Within DFT-HSE06, Li2PtC2 (space group P-3m1) is found to have a computed band gap of 0.52 eV. LiBePS4 (space group I-4, #82) was studied in DFT-HSE06, where its computed band gap equals 3.85 eV. Within DFT-HSE06, CdSb2 (space group P21/c, #14) is found to have a computed band gap of 0.69 eV. Tl2PdAs4Se8 (space group Cm, #8) was studied in DFT-HSE06, where its computed band gap equals 1.55 eV. In the lab, Bi2Ge3Te6 (R-3m) shows a band gap of 0.24 eV (0 K, intrinsic conductivity against temperature). Bi2Ge3Te6 (space group R-3m, #166) was studied in DFT-HSE06, where its computed band gap equals 0.94 eV. HfTiSn2O6 (space group R3m, #160) was studied in DFT-HSE06, where its computed band gap equals 3.14 eV. Within r²SCAN+rVV10, Sn3Ge4Si (space group I-42m) is found to have a computed band gap of 0.22 eV. Mg8TiSn7N16 (space group Pmc21, #26) was studied in DFT-HSE06, where its computed band gap equals 2.40 eV. Within DFT-HSE06, lutetium orthotantalate (space group I41/a, #88) is found to have a computed band gap of 6.03 eV. Within DFT-HSE06, GeAs2S (space group Pmn21, #31) is found to have a computed band gap of 0.95 eV. Ca3Fe2O7 (space group P21) was studied in DFT-HSE06, where its computed band gap equals 0.35 eV. Within DFT-HSE06, Mo5Si3Te3Se7S6 (space group Pm, #6) is found to have a computed band gap of 1.77 eV.